First-principles data

Calculations on the V2Al3 (001) surface in #213 (6.6 Å thick film) with r2SCAN+D3(BJ)-ATM yield a WF of 4.26 eV.
With GGA-PBEsol, we obtain for the low-temperature triclinic IrTe2 (001) surface (8.5 Å thick film) a WF of 4.87 eV. When IrTe2 (P-3m1) is measured, the work function is 5.3 eV (single crystal, (001) face, 298 K, photoemission secondary-electron edge).
With r²SCAN, we obtain for the Y2ZrRh3 (10-10) surface in #164 (12.2 Å thick film) a WF of 2.89 eV.
With HSE, we obtain for the CaIrGa4 (001) surface in #51 (20.7 Å thick film) a WF of 3.32 eV.
Calculations on the (10-10) surface of Pd2NiTe6 in P-31m (11.9 Å film) with r²SCAN yield a WF of 4.70 eV.
Calculations on the TiPt2Zn2 (001) surface in #12 (4.4 Å thick film) with r²SCAN yield a WF of 4.50 eV.
With mBEEF, we obtain for the Rh2PdSn (100) surface in #139 (4.1 Å thick film) a WF of 4.87 eV.
With HSE, we obtain for the MgNi4As2 (001) surface in #136 (9.1 Å thick film) a WF of 4.79 eV.
With GGA-PBEsol, we obtain for a slab cut parallel to the (110) plane of RhPt2Al3 (~8 Å thick, outermost Al replaced by Ti) a WF of 4.41 eV.
With r²SCAN, we obtain for the Ti2CO (110) surface in #141 (9.0 Å thick film) a WF of 3.04 eV.
With rVV10, we obtain for an ultrathin sheet of As3Se4 in #166 (2-layer) a WF of 4.64 eV.
With GGA-PBEsol, we obtain for the Y3IrO (100) surface in #63 (7.3 Å thick film) a WF of 3.14 eV.
Calculations on the (11-20) surface of Mn2Rh3Ge in P-3m1 (8.5 Å film) with r²SCAN yield a WF of 4.54 eV.
Calculations on the (10-10) surface of Ta2NiAl3 in P63/mmc (13.2 Å film) with r²SCAN yield a WF of 4.24 eV.
With GGA-PBEsol, we obtain for the CaHf4Zn5 (110) surface in #123 (9.4 Å thick film) a WF of 3.96 eV.
Calculations on an ultrathin sheet of ScTeSe4 in #12 (1 ML) with rVV10 yield a WF of 6.15 eV.